Co (0001) (space group P6/mmm), 10.4 Å film; DFT-PBEsol; work function: 4.27 eV; vs experiment: Co (hcp, P63/mmc): work function 5.1 eV ((0001) face, 300 K, photoemission)
Ru4Ir4Ni (space group I4/mmm), (001) surface, 7.5 Å film; DFT (r2SCAN); work function: 5.27 eV
PtPd2Cu (001) (space group Cmcm), 3.8 Å film; DFT (r2SCAN); work function: 5.20 eV
LaNiO3 (11-20) (space group R-3c), 5.4 Å film; DFT-PBEsol; work function: 5.36 eV
Sr2Pd (100) (space group I4/mcm), 7.4 Å film; HISS; work function: 2.49 eV
Cs2IrClBr5 (space group I4mm), (100) surface, 7.4 Å film; DFT-PBEsol; work function: 5.82 eV
Ba5AgZn4 (space group P4/mmm), (110) surface, 11.3 Å film; DFT (LDA); work function: 1.20 eV
MgNi4As2 (001) (space group P4_2/mnm), 5.5 Å film; hybrid DFT (HSE06); work function: 4.46 eV
Pt3Pd2Zn4 (space group P-3m1), (11-20) surface, 4.3 Å film; OFR2; work function: 4.84 eV
CoFe (010) (space group Cmme), 5.9 Å film; DFT-PBEsol; work function: 5.04 eV
W2N3 (space group P63/mmc), sheet, 2 layers; HSE06+D3(BJ); work function: 7.45 eV
orthorhombic Pt3Si (100), 11.0 Å film; HSEsol; work function: 5.08 eV
Au2Zn2In (space group I4/mmm), (100) surface, 9.2 Å film; DFT (r2SCAN); work function: 4.27 eV
LaAgAl4Ge2 (10-10) (space group R-3m), 3.7 Å film; hybrid DFT (HSE06); work function: 4.25 eV
BiO2 (001) (space group C2/c), 9.3 Å film; r2SCAN+D3(BJ); work function: 6.61 eV
FePdP (100) (space group P4/nmm), 10.8 Å film; hybrid DFT (HSE06); work function: 4.89 eV
PtSeTe (space group P21/m), (010) surface, 5.9 Å film; DFT (r2SCAN); work function: 5.22 eV
Hf3SiC (110) (space group Cmcm), 6.5 Å film; rev-vdW-DF2; work function: 3.59 eV
FeCo3Ge (010) (space group Cmcm), 14.1 Å film; hybrid DFT (HSE06) (remark: doubtful); work function: 4.02 eV
PtAuAgZn (space group P4mm), (110) surface, 4.1 Å film; DFT-PBEsol; work function: 4.91 eV
Co2Se3 (0001) (space group R-3c), 5.2 Å film; MS-PBEl (remark: doubtful); work function: 5.39 eV
Hf3TiS3Se5, Sb substituting for Se (site 1 of 5) in a sheet, 1 in 15; DFT (r2SCAN) (remark: doubtful); work function: 5.68 eV
NbCu2 (10-10) (space group P6_3/mmc), 12.5 Å film; r2SCAN+SOC; work function: 4.15 eV
Y2CoMnO6 (space group P21/c), (010) surface, 5.6 Å film; DFT-PBEsol; work function: 4.91 eV